GaS in R3m, -1.5% biaxial strain in the (0001) plane by PBEsol on HSE06 bands with spin–orbit coupling -> orientation-averaged electron mobility at room temperature 92.56 cm²/Vs, electron mobility μ$_{n}$ (avg. in strained plane, T = 300 K) 94.77 cm²/Vs, electron mobility μ$_{e}$ normal to the strain plane at room temperature 88.14 cm²/Vs, direction-averaged hole drift mobility at room temperature 55.59 cm²/Vs, mean in-plane hole mobility at room temperature (plane of strain) 14.52 cm²/Vs, hole mobility μ$_{⊥}$ at room temperature (perpendicular to the strain plane) 137.8 cm²/Vs [measured: unstrained GaS (P63/mmc): electron mobility = 12 cm²/(V s) (Hall mobility), hole mobility = 80 cm²/(V s) (295 K)]
Tl3InP2As2 in C2 by optB88-vdW (remark: doubtful: it includes the strain energy of another functional's geometry) -> ΔE$_{f}$ 0.12 eV per atom
ordered Ta$_{5}$Mo$_{0.5}$W$_{0.5}$ in C2/m by hybrid DFT (HSE06) -> DOS within ~0.4 eV of E$_{F}$ 0.905 states/eV per atom
BTe in Fmm2 by DFT (LDA) -> lowest zone-center optical phonon frequency (negative if imaginary) 83.71 1/cm
Rh$_{3}$ScC in Pm-3m by HSE03 -> theoretical bandgap 0.00 eV
InSc$_{2}$S in R3m by DFT (PBEsol) -> ΔE$_{f}$ -1.24 eV per atom
TeO3 in Pnna by DFT (r2SCAN) -> crystallographic density D$_{x}$ 5.663 g cm⁻³, mean NN distance 1.919 Å, lattice constant a 5.134 Å, b-axis lattice constant 4.804 Å, unit-cell parameter c 8.351 Å, minimum distance from Te to any other atom 1.915 Å [measured: TeO3 (α): density = 5.07 g/cm³]
Co$_{2}$Ru$_{2}$YLaB$_{4}$ in C222 by BEEF-vdW -> DOS within ~0.2 eV of E$_{F}$ 0.301 states/eV per atom
full-Heusler AlCo$_{2}$Mn, (111)-plane biaxial strain: +2.4% by OFR2 -> magnetic moment per atom 1.01 μB per atom [measured: unstrained AlCo2Mn (Fm-3m): saturation moment per atom = 1 μB]
NaCl-type cadmium sulfide, +4.5% [001] uniaxial strain by hybrid DFT (HSE06) -> lowest zone-center optical phonon frequency (negative if imaginary) -64.03 1/cm
Cs$_{3}$OI in Pm-3m by hybrid DFT (HSE06) -> theoretical E$_{g}$^dir 1.471 eV, harmonic average of the effective mass of holes over crystal directions 0.982 m_e
barium metaplumbate in R-3 by DFT (LDA) -> ΔE$_{f}$ -2.01 eV per atom
GaZnAu in P-62m by DFT (LDA) (remark: doubtful: it includes the strain energy of another functional's geometry) -> ΔE$_{f}$ -0.16 eV per atom
ZrGeSb in P4/nmm, +1% uniaxial strain along [001] by hybrid DFT (HSE06) -> theoretical bandgap 0.00 eV
AlBN$_{2}$ in P-4m2, 5 GPa by DFT (r2SCAN) -> lattice constant a 2.780 Å, unit-cell parameter c 8.159 Å, crystallographic density D$_{x}$ 3.466 g cm⁻³, mean NN distance 1.703 Å, shortest Al nearest-neighbour distance 1.819 Å, d$_{max}$ from Al to its first coordination shell 1.826 Å
Pt5Cd in P4/mmm by DFT (r2SCAN) -> atomic volume 15.8 A^3/atom
white phosphorus in P-1, 0.5 GPa by PET-MAD-S 1.6+D3(BJ) (machine-learned potential) -> lowest zone-center optical phonon frequency (negative if imaginary) 24.22 1/cm
cubic strontium titanate by r2SCAN+D3(BJ)-ATM -> lowest zone-center optical phonon frequency (negative if imaginary) -62.90 1/cm, ⟨ε$_{∞}$⟩ 5.630, directionally averaged long-wavelength refractive index 2.373, extraordinary minus ordinary refractive index 0.000 [measured: electronic permittivity = 5.1 (cubic perovskite, single crystal, ellipsometry), refractive index = 2.41 (cubic, mean index); SrTiO3 (phase not stated): size of the birefringence = 0.0024 (single crystal, fully 18O-substituted, approximate low-temperature maximum, under 1.40 kV/cm along [110], rotating analyzer)]
NiSrH$_{6}$ in R-3m by TASK -> theoretical E$_{g}$^dir 3.533 eV
InSrF$_{5}$ in P-1 by hybrid DFT (HSE06) -> theoretical bandgap 5.72 eV
Nb$_{2}$TaC$_{2}$ in R-3m by BEEF-vdW -> ΔE$_{f}$ -0.60 eV per atom
TlKTeSe$_{4}$ in Cm by DFT (LDA) -> atomic volume 27.5 A^3/atom
wurtzite zinc sulfide, (10-10)-plane biaxial strain: +1% by Stillinger-Weber (force field) -> atomic volume 19.9 A^3/atom [measured: unstrained ZnS (P63mc): volume = 19.81 Å³/atom (diffraction)]
Al$_{4}$Cu$_{4}$W$_{3}$Cr in I4mm by DFT (PBEsol) -> atomic volume 13.6 A^3/atom
Be$_{3}$CdS$_{4}$ in R3m, 0.5 GPa by HSE12 -> atomic volume 16.6 A^3/atom
Ba2HfMnO6 in Fm-3m, #225 by PET-OMat-S (machine-learned potential) (remark: not the ground state) -> G$_{H}$ 102.7 GPa, Young's modulus (Voigt–Reuss–Hill average) 251.1 GPa, elastic constant C$_{11}$ 281.6 GPa, elastic constant C$_{12}$ 85.16 GPa, elastic constant C$_{44}$ 105.8 GPa, Voigt-Reuss-Hill Poisson ratio ν$_{VRH}$ 0.222
LaHCl$_{2}$ in R3m by rVV10 -> elastic constant C$_{33}$ 27.87 GPa, elastic constant C$_{44}$ 8.92 GPa, Voigt-Reuss-Hill Poisson ratio ν$_{VRH}$ 0.250
PtRh$_{2}$LuB in P4/mmm by DFT (PBEsol) -> bulk modulus B$_{0}$ 212 GPa
AuAgBa$_{2}$O$_{4}$ in C2/m by CAM-B3LYP -> lowest zone-center optical phonon frequency (negative if imaginary) 49.57 1/cm
Zn$_{3}$PbTeSSe$_{2}$ in Cm by PET-OMat-S (machine-learned potential) -> θ$_{D}$ from elastic constants 184.7 K
RhMnHf$_{2}$ in P4/mmm by PET-OMAD-S (machine-learned potential) -> G$_{H}$ 72.83 GPa, Young's modulus (Voigt–Reuss–Hill average) 191.9 GPa, elastic constant C$_{11}$ 282.6 GPa, elastic constant C$_{12}$ 129.7 GPa, elastic constant C$_{13}$ 112.2 GPa, elastic constant C$_{33}$ 303.0 GPa
Ir2AsPO8 in Imm2 by WC -> theoretical bandgap 0.00 eV